Computed values

| Crystal | Symmetry | Case | expt. | Method | Remark | Highest phonon wavenumber at q = 0 (without LO–TO splitting) [cm-1] |
|---|---|---|---|---|---|---|
| AlScSb2 | P4/mmm | - | - | SevenNet-l3i5 (machine-learned potential) | without LO-TO splitting | 202 |
| OsCaS3 | Pm-3m | - | - | MACE-MPA-0 (machine-learned potential) | without LO-TO splitting | 286 |
| alpha-zirconium | P6_3/mmc | +0.5% strain applied along the [0001] axis | - | PET-OMAD-S (machine-learned potential) | without LO-TO splitting | 160 |
| Pd3Mg2O8 | P6_3mc | in the Mg2Ni3O8 lattice | - | PET-OMAD-S (machine-learned potential) | without LO-TO splitting | 790 |
| ordered GaSe0.25S0.75 | P3m1 | - | - | PBE+D3(BJ) | without LO-TO splitting | 350 |
| ordered Ge0.75Si0.25 | P-4m2 | - | - | DFT (LDA) | without LO-TO splitting | 404 |
| Ga4PAs3 | P-43m | - | - | DFT-PBEsol | without LO-TO splitting | 337 |
| V4HfN5 | Immm | - | - | MACE-MPA-0 (machine-learned potential) | without LO-TO splitting | 576 |
| MgHgAs2O7 | C2 | - | - | MACE-MPA-0 (machine-learned potential) | doubtful: it relaxed to a cell whose proportions differ from the given one's by over 8%; without LO-TO splitting | 846 |
| LiHS | Ama2 | +6.75% shear strain between [001] and [010] | - | DFT-r2SCAN | without LO-TO splitting | 2667 |
| wurtzite aluminum nitride | - | biaxial ε∥ = +2%, (0001) plane | AlN (F-43m): highest zone-centre phonon = 646 cm⁻¹ (film, infrared spectroscopic ellipsometry) | DFT-PBEsol | without LO-TO splitting | 700 |
| AlInCu2O4 | P2/m | - | - | DFT-PBEsol | without LO-TO splitting | 702 |
| Pd3Co3FeMn | R-3m | - | - | PET-OMat-S (machine-learned potential) | without LO-TO splitting | 287 |
| MgCdHg4O6 | P3m1 | - | - | MACE-MPA-0 (machine-learned potential) | without LO-TO splitting | 530 |
| WHfN2 | P-3m1 | - | - | MACE-MPA-0 (machine-learned potential) | without LO-TO splitting | 422 |
| tetragonal bismuth oxybromide | - | +0.75% strain applied along the [100] axis | - | optB88-vdW | without LO-TO splitting | 429 |
| rock-salt yttrium monotelluride | Fm-3m | - | - | DFT-PBE | without LO-TO splitting | 165 |
| BaSnN3 | Pm-3m | at 1.5 GPa | - | PET-MAD-S 1.6 (machine-learned potential) | without LO-TO splitting | 670 |
| AlFeLa2O6 | R-3 | - | - | PET-OMat-S (machine-learned potential) | without LO-TO splitting | 597 |
| marcasite-type ruthenium diantimonide | Pnnm | biaxial ε∥ = +2.4%, (001) plane | - | PET-MAD-S 1.6+D3(BJ) (machine-learned potential) | without LO-TO splitting | 222 |
| AlMo4Se8 | F-43m | - | - | MACE-MPA-0 (machine-learned potential) | without LO-TO splitting | 316 |
| 1T-platinum diselenide | P-3m1 | biaxial ε∥ = -0.75%, (0001) plane | - | PBE+D3(BJ) | without LO-TO splitting | 218 |
| PbSi | F-43m | - | - | MS2 | without LO-TO splitting | 296 |
| Al5NP4 | Imm2 | - | - | PET-OMAD-S (machine-learned potential) | without LO-TO splitting | 636 |
| WC-type vanadium nitride | P-6m2 | - | - | PET-OMat-S (machine-learned potential) | without LO-TO splitting | 603 |
| AlGa5P2As4 | R3 | - | - | GFN1-xTB (tight binding) | without LO-TO splitting | 362 |
| VTi2Sc | Pmm2 | - | - | PET-OMat-S (machine-learned potential) | without LO-TO splitting | 231 |
| SnSiGe | Cm | biaxial ε∥ = -0.8%, (100) plane | - | SevenNet-l3i5 (machine-learned potential) | without LO-TO splitting | 355 |
| zinc-blende ZnS | F-43m | -0.75% uniaxial strain along [111] | unstrained ZnS (F-43m): highest zone-centre phonon = 278 cm⁻¹ (at 16 K, by Raman scattering) | DFT-PBEsol | without LO-TO splitting | 283 |
| ordered Ta0.5Nb0.5P | Imm2 | (001) plane strained biaxially by +3%, remaining dimensions unchanged | - | DFT-PBEsol | without LO-TO splitting | 377 |
| ZnCdSSe | P3m1 | - | - | PET-OMAD-S (machine-learned potential) | without LO-TO splitting | 318 |
| PbZnO2 | P4/nmm | +3% biaxial strain in the (001) plane, other dimensions held | - | PBE+D3(BJ) | without LO-TO splitting | 432 |